## rock-salt ZrN (Fm-3m), +2% uniaxial strain along [110], other dimensions held
DFT (PBEsol) results
density of states within about 0.2 eV of the Fermi energy: 0.331 states/eV per atom
average Fermi velocity: 10.11 10⁵ m/s
E$_{strain}$: 5.879 meV/atom
uniaxial stress (tension positive): 8.653 GPa

## galena (lead sulfide)
SevenNet-l3i5 (machine-learned potential) results
remark: without LO-TO splitting
maximum zone-center phonon frequency (no LO-TO splitting): 36 cm^-1
experiment: highest zone-centre phonon = 65 cm⁻¹ (at 300 K)